PtPdTe4 [P2/m]
functional: LDA
calculated energy gap: 0.0 eV

MnCoPtNi5 [Pmmm], -0.5% biaxial strain in the (001) plane
functional: GGA-PBE
calculated energy gap: 0.0 eV

Ba2ZrTiO6 [P4/mmm], with the lattice vectors of Sr2ZrTiO6
functional: GGA-PBE
calculated energy gap: 2.3 eV
observed: unstrained Ba2ZrTiO6 (alloy, Pm-3m): band gap 3.3 eV (diffuse reflectance)

K2Na2OBr2 [I4/mmm]
functional: HSE06@PBE
calculated energy gap: 2.7 eV

NaAsSe2 [R-3m]
functional: HSE03
calculated energy gap: 1.1 eV
observed: NaAsSe2 (Pc): band gap 1.75 eV (powder, optical absorption edge)

MgZnSnO4 [Imma]
functional: LDA
calculated energy gap: 0.9 eV

Ta2WRu [P4/mmm], +3% uniaxial deformation along [110]
functional: GGA-PBEsol
calculated energy gap: 0.0 eV

zinc-blende ZnS
functional: HSE06@PBE
calculated energy gap: 3.4 eV
observed: band gap 3.6 eV (β, 0 K)

Na2Au2TeSe [Amm2], with the lattice vectors of Ag2Au2TeSe
functional: vdW-DF
calculated energy gap: 0.0 eV

WMo3S3Te5 [Pm]
functional: HSE06@PBE
calculated energy gap: 1.2 eV

MoSeTe [P-6m2], biaxial ε∥ = +2%, (0001) plane
functional: HSE06@PBE
calculated energy gap: 0.8 eV

NbSi5C6 [P3m1]
functional: LDA
calculated energy gap: 0.0 eV